Calculated properties

Formula & Space group & System & Functional & Result & expt. \\
\hline
α-quartz GeO2 & P3121 & +0.8% uniaxial strain along [1-100] & r2SCAN meta-GGA & length of lattice vector a 5.015 Å; unit cell dimension c 5.668 Å; ρ 4.245 g cm⁻³; mean nearest-neighbour distance 1.743 Å; minimum first-shell coordination distance d_min of O 1.742 Å; longest O bond length in the first coordination shell 1.749 Å & unstrained GeO2 (P3121): a = 4.989, c = 5.653 Å (298 K, diffraction); unstrained GeO2 (hexagonal, α-quartz type, P3121): density = 4.228 g/cm³ \\
zinc aluminate & #63 & - & HSE06 hybrid DFT & length of lattice vector a 2.778 Å; b 9.181 Å; unit cell dimension c 9.469 Å; ρ 5.043 g cm⁻³; mean nearest-neighbour distance 1.904 Å & ZnAl2O4 (spinel, Fd-3m): density = 4.58 g/cm³ \\
MnCuGa & #194 & (112̄0) in-plane biaxial strain of +2.4% & r2SCAN meta-GGA & length of lattice vector a 4.222 Å; unit cell dimension c 5.558 Å; ρ 7.428 g cm⁻³; mean nearest-neighbour distance 2.522 Å; minimum first-shell coordination distance d_min of Cu 2.405 Å; longest Cu bond length in the first coordination shell 2.846 Å & - \\
BeZn₄S₄Te & #160 & uniaxially strained by -1.2% along [112̄0] & HSE06 hybrid DFT & length of lattice vector a 3.864 Å; unit cell dimension c 47.68 Å; ρ 4.290 g cm⁻³; mean nearest-neighbour distance 2.303 Å; minimum first-shell coordination distance d_min of Be 2.080 Å; longest Be bond length in the first coordination shell 2.329 Å & - \\